* BiSSbTe$_{2}$ [No. 160], 2D sheet, 1 layer: LDA+SOC ionization potential 5.22 eV
* chalcopyrite AgGaS2 [I-42d], (110) surface, 4.1 Å film: PBE ionization potential 6.29 eV
* (010) ordered GeSe$_{0.5}$Te$_{0.5}$ surface [No. 8], 4.0 Å film: LDA ionization potential 5.09 eV
* SSeSn, 2D sheet: HSE06 (remark: doubtful) ionization potential 6.83 eV
* (100) ordered Zr$_{0.25}$Hf$_{0.75}$O$_{2}$ surface [No. 65], 10.3 Å film: HSE06@PBE ionization potential 8.16 eV
* rhombohedral bismuth triiodide, 2D sheet, 4 layers: HSE06+D3(BJ) ionization potential 6.90 eV [experimental value: BiI3 (R-3): ionisation energy = 6 eV (film, ultraviolet photoelectron spectroscopy)]
* (001) cotunnite-type strontium hydride surface [No. 62], 18.0 Å film: HSE06@PBE ionization potential 5.02 eV
* (110) ordered Ge$_{0.5}$Si$_{0.5}$O$_{2}$ surface [No. 109], 6.5 Å film: HSE06@PBE ionization potential 9.87 eV
* (001) rock-salt zinc oxide surface [No. 225], 10.7 Å film: PBE ionization potential 5.21 eV [experimental value: ZnO (P63mc): ionisation energy = 7.3 eV (n-type, depends on adsorbed gases)]
* (11$\bar{2}$0) ordered Ga$_{0.5}$Al$_{0.5}$N surface [No. 156], 4.7 Å film: PBEsol ionization potential 5.51 eV
* (001) α-magnesium hydride surface, 9.0 Å film: PBEsol+D3(BJ) ionization potential 5.39 eV
* (100) ordered Si$_{0.5}$Ge$_{0.5}$ surface [No. 15], 9.6 Å film, hydrogen-capped: AM05 ionization potential 4.50 eV
* Li2O [Fm-3m], (111) surface, 10.5 Å film: r2SCAN ionization potential 4.10 eV
* Ag2CO3 [P21/m], (001) surface, 14.8 Å film: r2SCAN ionization potential 6.48 eV
* (010) AsIn$_{3}$Sb$_{2}$ surface [No. 44], 6.8 Å film: PBE ionization potential 4.72 eV
* (11$\bar{2}$0) ordered Cd$_{0.5}$Zn$_{0.5}$Te surface [No. 160], 9.0 Å film: PW91 ionization potential 5.34 eV
* NaBiS$_{2}$ (sodium bismuth sulfide) [No. 166], (11$\bar{2}$0) surface plane, 8.1 Å film: PBE ionization potential 4.84 eV
* 2H-tungsten disulfide, 2D sheet, 1 layer: optB88-vdW ionization potential 5.92 eV [experimental value: WS2 (R3m): ionisation energy = 5.74 eV (film, 1 layer)]
* (100) Hg$_{2}$MgSeTe$_{2}$ surface [No. 119], 9.2 Å film: rSCAN ionization potential 5.62 eV
* ZnZrO3 [R3c], (11-20) surface, 5.3 Å film: LDA ionization potential 6.68 eV
* GeTiO3 [R-3], sheet, 2 layers: PBE ionization potential 5.26 eV
* AlN [F-43m], (110) surface, 7.7 Å film: r2SCAN ionization potential 5.71 eV [experimental value: AlN (P63mc): ionisation energy = 9.5 eV (air-exposed epitaxial film, unchanged after sputter and anneal, synchrotron ARUPS)]
* (10$\bar{1}$0) wurtzite indium antimonide surface, 4.0 Å film: WC ionization potential 4.75 eV [experimental value: InSb (F-43m): ionisation energy = 4.77 eV]
* (010) AsGaInP surface [No. 26], 14.3 Å film: PW91 ionization potential 4.88 eV
* HgZnSSe [P3m1], (11-20) surface, 4.0 Å film: PBEsol ionization potential 5.86 eV
* (100) InO$_{2}$S$_{2}$Ta surface [No. 65], 6.8 Å film: PBE ionization potential 7.25 eV
* PtS$_{2}$Se$_{2}$Sn [No. 6], 2D sheet, 2 layers: LDA (remark: doubtful) ionization potential 6.12 eV
* Bi$_{3}$SbSeTe$_{5}$, neutral tellurium monovacancy (site 5 of 5) in a sheet, 20-atom cell: WC (remark: doubtful) ionization potential 5.01 eV
* Bi$_{2}$S$_{3}$ (bismuth sulfide) [No. 166], 2D sheet, 2 layers: HSE06@PBE ionization potential 6.40 eV
* CdCl$_{6}$Hf [No. 146], 2D sheet, 2 layers: PBE+D3(BJ) (remark: doubtful: the reference from which the result counts may be unsound) ionization potential 7.97 eV
* (100) rutile titanium dioxide surface [No. 136], 9.2 Å film: r2SCAN+rVV10 ionization potential 8.04 eV [experimental value: TiO2 (P42/mnm): ionisation energy = 7.36 eV (single crystal, (001) face, photoelectron spectroscopy)]
* ordered InTe$_{0.5}$Se$_{0.5}$, phosphorus-on-tellurium substitution in a sheet, 11.1% P: PBE (remark: doubtful) ionization potential 5.30 eV